Computed values

gold bismuth chloride AuBiCl4 in Cmmm by r²SCAN+D3(BJ) -> computed direct band gap 1.269 eV
intermetallic CoFe in R-3m by GGA-PBEsol -> average volume per atom 11 Å³ per atom [experiment: CoFe (Pm-3m): volume 11.66 Å³/atom (diffraction)]
indium monoarsenide (InAs) by DFT-LDA -> average volume per atom 27 Å³ per atom [experiment: volume 27.79 Å³/atom (diffraction)]
zinc-blende GaSb in F-43m by r2SCAN meta-GGA -> average volume per atom 29 Å³ per atom